| Compound | Symmetry | System | Method | Result | measured |
|---|---|---|---|---|---|
| BiAu₃Mg₂(110) surface | P4/mmm | 4.7 Å film | r2SCAN+SOC | calculated energy gap 0.00 eV | - |
| B19 AuTi martensite | - | - | PBEsol | D(E) averaged from about 0.4 eV below to about 0.4 eV above E_F 1.076 states/eV per atom; electron spin polarization in an energy window around E_F 7.76 %; Voigt–Reuss–Hill shear modulus 54.07 GPa; Hill Young's modulus E_H 144.9 GPa; max. atomic spin moment m_s 0.475 Bohr magnetons; Poisson's ratio ν_H in the Hill approximation 0.340 | ordered moment = 0.15 μB (orthorhombic Pmma, for Ti, neutron diffraction) |